Simulation summary

When pseudowollastonite-type SrGeO3 [C2/c] is calculated with r2SCAN meta-GGA, the incompressibility is 71 GPa. Experimentally, SrGeO3 (Pm-3m) has a bulk modulus of 194 GPa (powder X-ray diffraction in a diamond anvil cell).
When Cs2PtTe8Se8 [P-4b2] is calculated with HSE06 hybrid DFT, the calculated direct gap Eg^dir is 1.32 eV.
When LiCaTiTaO6 [P-1] is calculated with r2SCAN meta-GGA, the volumetric mass density is 5.62 g/cm^3 and the energy of cohesion is 6.50 eV per atom.
When TbBiV2W2O12 [Pc] is calculated with r²SCAN+U (remark: 4f moments left out), the magnetic moment is 0.22 μ_B/atom.
When titanium tungsten oxide (Ti4WO11) [C2] (temperature: 300) is calculated with HSE06 hybrid DFT, the phonon thermal conductivity along c at 300 K from Boltzmann transport calculations with the HSE06 hybrid functional is 3.22 W/(m K).
We ran the Bethe-Salpeter equation (on r²SCAN's bands) on β-sodium tetrahydridoborate [P42/nmc] and found that its S1 exciton binding energy (BSE) is 1.339 eV, its energy offset ΔE of the lowest optically bright exciton from the lowest singlet state is 265 meV, its energy of the first non-dark singlet exciton relative to the lowest singlet is 265 meV, its total oscillator strength per unit volume of the lowest-energy bright exciton is 10.69 per nm³, its lowest bright exciton oscillator strength for optimally polarised light is 16.0 per nm³ and its singlet–triplet energy gap ΔEST is 422.8 meV.
We ran r2SCAN meta-GGA on the (110) facet of Ca6Sn2NH [Fm-3m] and found that its surface formation energy is 0.93 J/m^2.
When ZnAlAsSe [Pmm2] is calculated with HSE06 with spin-orbit coupling where it matters, at 300 K, the valence-band DOS effective mass md* from HSE06 is 0.79 m_e.
We ran r²SCAN+rVV10 on Rb2Er(SeO3)F3 [R3m] and found that its volumetric mass density is 5.28 g/cm^3 and its energy above the lowest-energy combination of other phases is 47 meV per atom.
We ran r²SCAN+rVV10 on boron monoselenide (BSe) [R-3m] (temperature: 300) and found that its mean κ_lat at 300 K with no phonon–isotope scattering (r2SCAN phonon BTE) is 160.01 W/(m K), its relative weight of four-phonon processes in the scattering of heat-conducting phonons at 300 K (r2SCAN Boltzmann transport) is 3.1 % and its κ-weighted median phonon MFP (r2SCAN, BTE, 300 K) is 159.3 nm.
We ran r²SCAN+U on Ba10Mg2Al2RuTa2W3O30 [Immm] and found that its formation enthalpy is -3.04 eV per atom.
When the (110) surface of Li3InP2 [I-42d] is calculated with r2SCAN meta-GGA, the ionization energy is 4.68 eV.